Compound & Space group & experiment & Method & Formation enthalpy [eV/atom] \\
\hline
W$_2$S$_7$ & P3m1, #156 & - & HSE06+D3 & -0.55 \\
Ca$_5$Y$_2$Te$_7$ & I4/mmm, #139 & - & r²SCAN+rVV10 & -1.81 \\
RhPtSi & F$\bar{4}$3m, #216 & - & DFT-r2SCAN & -0.87 \\
PtHfO$_4$ & P2/m, #10 & - & DFT-r2SCAN & -2.10 \\
3R-LaCuO$_2$ & - & - & DFT-r2SCAN & -2.47 \\
Co$_3$GeSi$_5$ & P4/nmm, #129 & - & DFT-r2SCAN & -0.32 \\
SnWO4 & C2/c & SnWO4 (phase not stated): formation enthalpy -1163 kJ/mol (298 K) & r²SCAN+rVV10 & -1.98 \\
Lu$_9$Fe$_5$C$_9$ & P2$_1$/m, #11 & - & DFT-r2SCAN & -0.34 \\
K$_4$ZnGa$_{12}$P$_{10}$ & I$\bar{4}$3m, #217 & - & DFT-r2SCAN & -0.48 \\
Co$_2$Ni$_5$Pd & P4/mmm, #123 & - & DFT-r2SCAN & 0.04 \\
Sc$_3$TeS & P2$_1$/m, #11 & - & DFT-r2SCAN & -1.31 \\
Ba$_5$Rh$_2$Pd$_2$Ge$_4$H$_5$F & I$\bar{4}$m2, #119 & - & DFT-r2SCAN & -0.96 \\
Fe$_2$Al$_2$SiB$_6$ & Cmmm, #65 & - & DFT-PBEsol & -0.13 \\
PtSnSe & Pca2$_1$, #29 & - & DFT-r2SCAN & -0.64 \\
hexagonal neodymium(III) hydroxide & - & formation enthalpy -1403 kJ/mol (powder, 298.15 K, solution calorimetry) & DFT-r2SCAN & -2.08 \\
MgPb$_2$Bi$_2$ & P$\bar{3}$m1, #164 & - & DFT-r2SCAN & -0.03 \\